Task: estimate the MACE-MPA-0 (machine-learned potential) result for Mg2SSe in Cm.
Answer: mean atomic volume 25.2 A^3/atom

Task: estimate the PBE+U result for HgCoO2 in Pna21.
Answer: highest spin moment of any atom 2.640 μB

Q: What does PET-OMAD-S (machine-learned potential) give for AlGa2SbAs2 in P3m1 (remark: without LO-TO splitting)?
A: The top zone-centre optical mode is 327 cm^-1.

Q: What does DFT-PBE give for NiMn3P in P4/mmm (remark: not the ground state)?
A: The computed VBM–CBM gap is 0.00 eV.

Experimentally, Pb0.5Sr0.5TiO3 (alloy) has an optical gap of 3.55 eV (film).
Task: estimate the DFT-HSE06 result for SrPbTi2O6 in P4mm (on the lattice of CaPbTi2O6).
Answer: computed VBM–CBM gap 3.05 eV

Q: What does PET-OMAD-S+D3(BJ) (machine-learned potential) give for GaInSSe in P-6m2?
A: The mean atomic volume is 23.8 A^3/atom.

Task: estimate the DFT-PBEsol result for La3YC in Pm-3m.
Answer: mean atomic volume 28.9 A^3/atom

Measurements on unstrained Ta2O5 (phase not stated) find a band gap of 3.9 eV.
Task: estimate the PBE0+D3(BJ) result for Ta2O5 in Cmmm (+2% uniaxial strain along [010], other dimensions held).
Answer: computed VBM–CBM gap 4.37 eV

Q: What does DFT-PBEsol give for an atomically thin sheet of GeSb2Te4 (remark: doubtful)?
A: The ionisation energy is 5.07 eV.

Q: What does HSE06@PBE give for InLiTl2Cl6 in P-3m1 (-2% uniaxial strain along [0001])?
A: The computed VBM–CBM gap is 4.83 eV.

Task: estimate the DFT-PBEsol result for Mn5Se8 in C2/m (remark: doubtful).
Answer: highest spin moment of any atom 2.660 μB

Task: estimate the DFT-HSE06 result for TiGe3O8 in Immm (on the lattice of TiSi3O8).
Answer: computed lowest direct bandgap 3.985 eV

Task: estimate the MACE-MPA-0 (machine-learned potential) result for Rh2Cu in I4/mcm (+1.5% biaxial strain in the (100) plane, other dimensions held).
Answer: strain energy per atom 7.213 meV/atom and avg. in-plane stress (+ = tension) 5.337 GPa

Q: What does LDA (VWN) give for Sn2CuAu in P-3m1?
A: The density of states within about 0.2 eV of the Fermi energy is 0.327 states/eV per atom and the avg. Fermi velocity vF is 11.46 10⁵ m/s.

Q: What does HSE06@PBE give for an atomically thin sheet of BiSbSe2Te (+1% biaxial strain in its plane)?
A: The ionisation energy is 6.02 eV.

Q: What does DFT-PBEsol give for alpha-Mg3Sb2 (-1.5% biaxial strain in the (0001) plane) (remark: without LO-TO splitting)?
A: The top zone-centre optical mode is 252 cm^-1.

Q: What does DFT-r2SCAN give for MgCdSe2 in R3m (-0.5% biaxial strain in the (10-10) plane)?
A: The computed lowest direct bandgap is 1.860 eV.

Task: estimate the PET-OMAD-S+D3(BJ) (machine-learned potential) result for 1T-HfS2 in P-3m1.
Answer: mean atomic volume 20.3 A^3/atom

Q: What does PET-OMat-S (machine-learned potential) give for AuPdNi2 in I-4m2 (remark: without LO-TO splitting)?
A: The top zone-centre optical mode is 216 cm^-1.

Q: What does PBE+D3(BJ) give for MoW3Te8 in Pm?
A: The shortest W nearest-neighbour distance is 2.713 angstrom and the longest W–neighbour distance in the first coordination sphere is 2.853 angstrom.

Experiment gives unstrained AgReO4 (I41/a) a volume of 14.18 Å³/atom (297 K, diffraction).
Task: estimate the DFT-PBEsol result for AgReO4 in I41/a (+3.6% biaxial strain in the (100) plane).
Answer: mean atomic volume 13.9 A^3/atom

Q: What does MACE-MPA-0 (machine-learned potential) give for PbS2O5 in P2_1/c (remark: doubtful: it relaxed to a cell whose proportions differ from the given one's by over 8%)?
A: The formation energy from the elements is -1.37 eV per atom.

Q: What does DFT-PBEsol give for GaZnMg in I-4m2 (on the lattice of MgCdGa)?
A: The mean nearest-neighbor separation is 2.814 angstrom and the ⟨d⟩ from the Zn site to its 6 NNs is 2.881 angstrom.

Task: estimate the WC result for In3Ag5Cu2 in Pm (at 6 GPa).
Answer: density of states within about 0.2 eV of the Fermi energy 0.295 states/eV per atom

Task: estimate the DFT-r2SCAN result for Ru6PbGe in P-6m2 (remark: doubtful: it includes the strain energy of another functional's geometry).
Answer: formation energy from the elements 0.36 eV per atom

Task: estimate the HSE06@PBE result for TeSO6 in R-3 (at 3 GPa).
Answer: computed lowest direct bandgap 3.076 eV

When Cu (Fm-3m) is measured, a = 3.615 Å (fcc) and the density is 8900 kg/m³ (300 K).
Task: estimate the DFT-PBEsol result for Cu.
Answer: lattice parameter a 3.555 angstrom, crystal density 9.392 g/cm^3 and mean nearest-neighbor separation 2.514 angstrom

Task: estimate the DFT-PBEsol result for ZnN2O6 in Pa-3.
Answer: lattice parameter a 7.495 angstrom, crystal density 2.988 g/cm^3, mean nearest-neighbor separation 1.354 angstrom, shortest N nearest-neighbour distance 1.259 angstrom and longest N–neighbour distance in the first coordination sphere 1.259 angstrom

Task: estimate the DFT-PBEsol result for NaYOS in Pmm2.
Answer: computed lowest direct bandgap 1.952 eV

Q: What does SevenNet-l3i5 (machine-learned potential) give for In4PAs2Sb in R3m?
A: The mean atomic volume is 30.5 A^3/atom.

Task: estimate the DFT-PBE result for GaInNAs in P3m1 (+3.6% uniaxial strain along [1-100]) (remark: doubtful: it includes the strain energy of another functional's geometry).
Answer: strain energy per atom -1.954 meV/atom

Task: estimate the DFT-PBE result for Ni2RhFe in Fm-3m (on the lattice of FeCoNi2) (remark: doubtful).
Answer: spin polarization near the Fermi level -35.19 %